DFT results

Cd2SO (P4/mmm) / r2SCAN / GH: 43.56 GPa / VRH Young's modulus: 114.5 GPa / E_mix (ref. CdO and CdS, both Fm-3m): 198.7 meV/atom / Poisson's ratio νH in the Hill approximation: 0.314 / longitudinal sound speed in the polycrystalline material: 4.876 km/s / transverse acoustic velocity vT in polycrystalline form: 2.539 km/s
rock-salt ScP (001) surface, 15.8 Å thick film / PW91 (remark: doubtful: it includes the strain energy of another functional's geometry) / surface energy: 0.72 J m-2
cubic SrTiO3, neutral Ti vacancy, 40-atom supercell, referenced to the pure elements / MACE-MPA-0 (machine-learned potential) / formation energy: 14.62 eV
CdCl2 (P-4m2), Cu atom occupying a Cd lattice site, 1 of 8 replaced / PBE+D3(BJ) / ΔE_sub: 2.24 eV
In2SbBi (P4mm), sheet, 2 layers / r2SCAN (remark: doubtful) / average DOS within approximately ±0.2 eV of the Fermi level: 0.240 states/eV per atom
CoCu4 (100) surface (C2/m), 14.6 Å thick film / PBEsol / surface energy: 2.09 J m-2
HfNi2Si2 (100) surface (I4/mmm), 7.4 Å thick film / PBE / average DOS within approximately ±0.2 eV of the Fermi level: 0.822 states/eV per atom
YScIn2N4 (P4/mmm), neutral Y-on-Sc antisite, 32-atom supercell, referenced to the pure elements / PBEsol / formation energy: 0.27 eV
TiO2 (P3121) / LDA+U / calculated energy gap: 3.81 eV; vs experimental value: TiO2 (I41/amd): band gap = 3.4 eV
PdNi (R-3m) / PBE / mean atomic volume: 13.3 Å^3/atom
Hf2ZrSi3N8 (P1) / PBE (remark: doubtful: it includes the strain energy of another functional's geometry) / E_mix (ref. Hf3Si3N8 and Zr3Si3N8, both R3): 0.338 meV/atom
α-PbF2 (Pnma), (001) surface, 11.5 Å film / HSE06@PBE / calculated energy gap: 5.63 eV; vs experimental value: bulk PbF2 (Fm-3m): band gap = 5.84 eV (298 K, reflectance)